First-principles data

We ran DFT (PBEsol) on MgZn₃S₂Te₂ (Pm, #6) and found that its ΔE_f is -0.64 eV atom⁻¹. When Ca₂NbN₃ (Cmc2₁, #36) is calculated with HSE06 hybrid DFT, the calculated maximum gap around the Fermi energy is 3.938 eV and the calculated energy gap between occupied and unoccupied states is 3.938 eV. We ran SOGGA on RbSbS₂ (P1̄, #2) and found that its calculated maximum gap around the Fermi energy is 1.622 eV and its calculated energy gap between occupied and unoccupied states is 1.622 eV. When In6Al3GaP10 (Pm) is calculated with DFT (PBEsol), the ΔE_f is -0.30 eV atom⁻¹. We ran DFT (PBEsol) on the (112̄0) surface of HfTaCN (R3̄m, #166) (4.8 Å film) and found that its surface energy per unit area is 3.33 J/m2. When a two-dimensional structure of Mg₂VI₆ (P3̄1m, #162) (1 layer) is calculated with HSE12, the total magnetic moment per atom is 0.33 μ_B/atom. When the (110) surface of fergusonite LuNbO4 (C2/c) (4.7 Å film) is calculated with HSE06 hybrid DFT, the E_vac − E_CBM is 1.87 eV. When Cr (Im-3m) is measured, the volume is 11.99 Å³/atom (diffraction). We ran r2SCAN meta-GGA on Cr (Im3̄m, #229) and found that its atomic volume is 11.3 Å³ per atom. We ran r2SCAN meta-GGA on the (10-10) surface of NbPdSi (P-62m) (3.7 Å film) and found that its avg. NN distance r_NN is 2.523 Å, its film thickness t from the outermost nuclear positions is 2.737 Å and its minimum nearest-neighbour distance is 2.442 Å. When the (11-20) surface of MnFePdNi (P3m1) (6.4 Å film) is calculated with SevenNet-0 (machine-learned potential), the surface energy per unit area is 1.51 J/m2. When the (110) surface of chalcopyrite BeGeN₂ (5.9 Å film) is calculated with r2SCAN+SOC, the E_vac − E_CBM is 3.67 eV. We ran r2SCAN+rVV10 on Ru₂CoCuAl₂ (P4/mmm, #123) and found that its D(E) averaged from about 0.2 eV below to about 0.2 eV above E_F is 0.997 states/eV per atom. We ran N12 on CaScBi₂ (R3̄m, #166) and found that its D(E) averaged from about 0.2 eV below to about 0.2 eV above E_F is 0.524 states/eV per atom and its mean magnitude of the group velocity on the Fermi surface is 4.344 10⁵ m/s. When a neutral vacant Se site (site 2 of 4) in InBi₄Se₇ (P3̄m1, #164) (36-atom cell, from the pure elements) is calculated with rVV10, the defect formation enthalpy ΔH_f is 1.25 eV. We ran r2SCAN meta-GGA on the (010) surface of SnGe₄Si (Cm, #8) (6.1 Å film, hydrogen-capped) and found that its γ (relative to bulk and molecular H₂) is 0.298 J/m2. We ran r2SCAN meta-GGA on the (111) surface of VPd3 (Pm-3m) (4.4 Å film) and found that its avg. NN distance r_NN is 2.555 Å, its film thickness t from the outermost nuclear positions is 2.322 Å and its minimum nearest-neighbour distance is 2.555 Å. When the (112̄0) surface of LaPdAs (P6₃/mmc, #194) (8.7 Å film) is calculated with r2SCAN meta-GGA, the E_vac − E_CBM is 3.21 eV. When Zr2Pd3PtSi4 (C222) is calculated with DFT (PBEsol), the D(E) averaged from about 0.4 eV below to about 0.4 eV above E_F is 0.525 states/eV per atom and the ΔH_mix relative to ZrPt₂Si₂ (I4/mmm) and ZrPd₂Si₂ (I4/mmm) is -6.914 meV atom⁻¹. When MgZn₂V₂O₈ (C2/m, #12) is calculated with RPA@r2SCAN, the ΔE_f is -2.28 eV atom⁻¹. When a neutral vacant Sn site (next to 6 Mg and 6 Sn) in MgSn₂ (R32, #155) (24-atom cell) is calculated with DFT (PBEsol) (remark: doubtful), the D(E) averaged from about 0.4 eV below to about 0.4 eV above E_F is 0.491 states/eV per atom. When YScInN₃ (P2/m, #10) is calculated with r2SCAN+D3(BJ), the calculated maximum gap around the Fermi energy is 1.468 eV and the calculated energy gap between occupied and unoccupied states is 1.468 eV. When NbPt₂ (I4/mmm, #139) is calculated with DFT (PBEsol), the ΔE_f is -0.68 eV atom⁻¹. We ran HSE06 hybrid DFT on a Cu-for-Co substitution (next to 4 Al and 4 Co) in Co₃Al (Fm3̄m, #225) (1 in 24) (remark: doubtful: it includes the strain energy of another functional's geometry) and found that its substitution energy E_sub is 0.22 eV. We ran HSE06 hybrid DFT on the (001) surface of TaPt2 (Pnma) (4.3 Å film) and found that its electron work function is 4.12 eV. As measured, undoped MgSiO3 (enstatite, Pbca) has a band gap of 8.8 eV (300 K, normal-incidence specular reflectance). We ran DD-r2SCANH on a Cr-for-Mg substitution in MgSiO₃ post-perovskite (1 in 12) and found that its calculated maximum gap around the Fermi energy is 6.248 eV, its calculated energy gap between occupied and unoccupied states is 6.248 eV, its cell spin magnetic moment is 4 Bohr magnetons and its largest local magnetic moment (spin contribution) is 3.374 Bohr magnetons. We ran BEEF-vdW on a neutral vacant Fe site (site 1 of 5) in strontium hexaferrite (SrFe₁₂O₁₉) (64-atom cell, from the pure elements) (remark: doubtful: it includes the strain energy of another functional's geometry) and found that its defect formation enthalpy ΔH_f is 0.02 eV. When SrAl2S4 (I422) is calculated with DFT-LDA, the bulk modulus B is 49 GPa. We ran r2SCAN+D3(BJ) on K2NiF4-type K₂ZnF₄ and found that its ΔE_f is -2.90 eV atom⁻¹. When CoPdNi₂ (R3m, #160) is calculated with DFT (PBEsol), the lattice parameter a is 2.566 Å, the c lattice constant is 24.50 Å, the D_calc is 10.09 g/cc, the avg. NN distance r_NN is 2.453 Å and the minimum nearest-neighbour distance is 2.415 Å. When the (100) surface of Nb₃Rh₇ (C2/m, #12) (20.6 Å film) is calculated with HSE06 hybrid DFT, the electron work function is 4.02 eV. When the (110) surface of ordered Sn₀.₂₅Ge₀.₇₅ (I4̄2d, #122) (10.4 Å film, hydrogen-capped) is calculated with mBEEF, the ionization energy is 4.82 eV. When the (001) surface of YWN₃ (Cmcm, #63) (9.0 Å film) is calculated with HSE06 hybrid DFT, the avg. NN distance r_NN is 1.918 Å, the film thickness t from the outermost nuclear positions is 8.422 Å and the minimum nearest-neighbour distance is 1.753 Å.